Computed values

We ran HSE on TaW2MoTcO15 (P-1, no. 2) and found that its calculated minimum direct band gap is 2.77 eV.
When HP2O3 (P-1, no. 2) (no spin) is calculated with r²SCAN, the calculated minimum direct band gap is 4.34 eV.
When B2ONF (Cmcm) is calculated with HSE, the calculated minimum direct band gap is 6.76 eV.
When SnGeO4 (Pbcn, no. 60) is calculated with HSE, the calculated minimum direct band gap is 3.55 eV and the calculated band gap with SOC is 3.52 eV.
When KInO2 (Pna2_1, no. 33) is calculated with HSE, the calculated minimum direct band gap is 3.36 eV, the calculated band gap with SOC is 3.35 eV, the ρ_calc is 4.08 g/cm3 and the decomposition energy (negative if stable) is 59 meV/atom.
When CaPb2MgO6 (R-3, no. 148) is calculated with HSE, the calculated minimum direct band gap is 2.66 eV.
We ran HSE on SrCaI4 (P2/c, no. 13) and found that its calculated minimum direct band gap is 4.98 eV and its calculated band gap with SOC is 4.54 eV.
We ran r²SCAN on TmNb3MoS8 (P6_3/mmc, no. 194) (remark: 4f levels left out) and found that its calculated minimum direct band gap is 1.17 eV.
We ran HSE on Li2MgSnSe4 (Pmn2_1, no. 31) and found that its calculated minimum direct band gap is 2.65 eV and its calculated band gap with SOC is 2.53 eV. As measured, Li2MgSnSe4 (Pmn21) has a band gap of 2.62 eV (orthorhombic diamond-like, powder, 300 K, UV-vis-NIR diffuse reflectance).
We ran HSE on LiPaO3 (R-3, no. 148) and found that its calculated minimum direct band gap is 5.14 eV.
We ran HSE06+D3 on ScGaAl2S6 (R3m, no. 160) and found that its calculated minimum direct band gap is 2.81 eV, its calculated band gap with SOC is 2.42 eV, its ρ_calc is 3.07 g/cm3 and its decomposition energy (negative if stable) is 40 meV/atom.
When MnZrO4 (P2/c, no. 13) is calculated with HSE, the calculated minimum direct band gap is 3.37 eV.